Computed values

* Ru3AuAl4 in Pmmm: r2SCAN+SOC density of states within about 0.4 eV of the Fermi level 0.247 states/eV per atom
* triclinic ordered Sn0.4375Ge0.5625 in P1, Al substituting for Ge (site 9 of 9), 1 in 18: HSE06 hybrid DFT theoretical gap between filled and empty levels 0.000 eV
* rhombohedral ordered In0.5Al0.5As0.5Sb0.5 in R3m, Te substituting for Sb (next to 1 Al and 3 In), 1 in 8: PBEsol+D3(BJ) (remark: doubtful: it includes the strain energy of another functional's geometry) substitution energy 0.03 eV
* A15 RhNb3: optB88-vdW density of states within about 0.4 eV of the Fermi level 0.951 states/eV per atom
* orthorhombic CdAl2Ag3Ba3Ge6 in F222: r2SCAN meta-GGA density 6.429 g/cm³, mean distance to the nearest neighbour 2.806 Å, lattice constant a 6.453 Å, lattice constant b 11.01 Å, lattice constant c 19.45 Å, mean distance from Al to its 4 nearest neighbours 2.665 Å
* (100) monoclinic TlSbF6 surface in C2/m, 7.6 Å film: TASK electron affinity 3.27 eV
* (100) monoclinic Zn9Mg2Ca surface in C2/m, 8.5 Å film: r2SCAN+D4 work function 4.23 eV
* trigonal ordered Zr0.5Ti0.5As in P-3m1: SevenNet-l3i5 (machine-learned potential) volume 19.1 Å³/atom
* (100) tetragonal TlLi2AsS4 surface in I-42m, 6.6 Å film: GGA-PBEsol theoretical smallest direct gap 1.903 eV
* Ta4VRe6Si in Amm2: r2SCAN meta-GGA density 17.27 g/cm³, mean distance to the nearest neighbour 2.689 Å, lattice constant a 6.262 Å, lattice constant b 4.436 Å, lattice constant c 13.30 Å, mean distance from V to its 8 nearest neighbours 2.701 Å
* rhombohedral Rh3IrSr2 in R-3m: GGA-PBEsol volume 18.6 Å³/atom
* tetragonal Co2KSe2 in I4/mmm: HSE12s density of states within about 0.4 eV of the Fermi level 0.154 states/eV per atom, spin polarisation near the Fermi level -100 %, largest spin moment on one atom 2.436 μB; vs measured: ordered moment = 0.72 μB (single crystal, for Co, SQUID-VSM magnetisation)
* tetragonal CoRhNb2 in P4/mmm: PET-OMat-S (machine-learned potential) shear modulus (Hill average) 49.86 GPa, Young's modulus (Hill average) 138.0 GPa, elastic constant C11 279.1 GPa, elastic constant C12 118.8 GPa, elastic constant C13 176.5 GPa, elastic constant C33 296.1 GPa
* rhombohedral Ir3MnLa2 in R-3m, neutral Mn-site vacancy, 24-atom cell, from the pure elements: r2SCAN meta-GGA formation energy 1.69 eV
* monoclinic GaY4TeSe2 in P2/m, neutral Y-site vacancy (next to 1 Ga, 3 Se and 2 Te), 32-atom cell, from the pure elements: HSE06 hybrid DFT (remark: doubtful: it includes the strain energy of another functional's geometry) formation energy 1.84 eV
* rhombohedral LaCa4 in R-3m, neutral Ca-site vacancy (next to 12 Ca), 35-atom cell: GGA-PBEsol density of states within about 0.4 eV of the Fermi level 1.395 states/eV per atom